Calculated properties

According to r2SCAN, the point defect Li_Si (next to 2 Ge and 2 Si) in CGeSi₂ (Pmm2, #25) (substituted fraction x = 1/16) has a cell length a of 3.246 Å, a length of lattice vector b of 3.410 Å, a lattice constant c of 5.394 Å, an average nearest-neighbor distance at the 4-coordinate dopant site of 2.350 Å and a ΔV_atom/V_atom of -3.860 %.

According to PBEsol, Ge substituting for As in Na3AsS4 (I-43m) (1 in 4) has a cell length a of 6.976 Å, an average nearest-neighbor distance at the 4-coordinate dopant site of 2.226 Å and a ΔV_atom/V_atom of -0.778 %.

According to PBEsol, the point defect F_O (6-fold site) in A-La₂O₃ (5.56% F-doped, under -1% (0001) epitaxial strain) has a cell length a of 3.866 Å, a lattice constant c of 6.138 Å, an average nearest-neighbor distance at the 6-coordinate dopant site of 2.787 Å and a ΔV_atom/V_atom of 0.108 %.

At the PBE+D3(BJ) level, the point defect Bi_Te (next to 1 Mo and 2 W) in MoSe₄Te₄W₃ (Pmm2, #25) (Bi doping level: 12.5%) shows a cell length a of 3.374 Å, a length of lattice vector b of 13.45 Å, a lattice constant c of 5.857 Å, an average nearest-neighbor distance at the 3-coordinate dopant site of 2.865 Å and a ΔV_atom/V_atom of 0.265 %.

According to PBEsol, SC16 AlAs has a cell length a of 6.950 Å.

At the r2SCAN level, the point defect Co_Fe in α-BiFeO₃ (substituted fraction x = 1/6) shows a cell length a of 5.567 Å, a lattice constant c of 13.83 Å, an average nearest-neighbor distance at the 6-coordinate dopant site of 2.030 Å and a ΔV_atom/V_atom of -0.659 %.

At the PBE level, O₆ReW (P4/mmm, #123) shows a cell length a of 3.814 Å and a lattice constant c of 7.633 Å.

At the r2SCAN level, CGeSiSn (P3m1, #156) shows a cell length a of 3.728 Å and a lattice constant c of 12.32 Å.

According to PBE, AlAsGaN (R3m, #160) has a cell length a of 3.546 Å, a lattice constant c of 18.27 Å, a density of 4.649 g cm⁻³, a mean NN distance of 2.110 Å and a minimum distance between any two atoms of 1.997 Å.

At the PBE level, the point defect Fe_Ni in MnP-type NiSi (substituted fraction x = 1/16) shows a cell length a of 5.207 Å, a length of lattice vector b of 3.298 Å, a lattice constant c of 5.686 Å, an average nearest-neighbor distance at the 10-coordinate dopant site of 2.477 Å and a ΔV_atom/V_atom of -0.095 %.

According to PBE, Al₂GaIn₂Sb₅ (Cm, #8) has a cell length a of 7.823 Å, a length of lattice vector b of 4.521 Å and a lattice constant c of 18.66 Å.

According to PBE, beta-Si3N4 (P63/m) has a cell length a of 7.660 Å and a lattice constant c of 2.926 Å. As measured, it has a = 7.601, c = 2.906 Å (200 K, diffraction).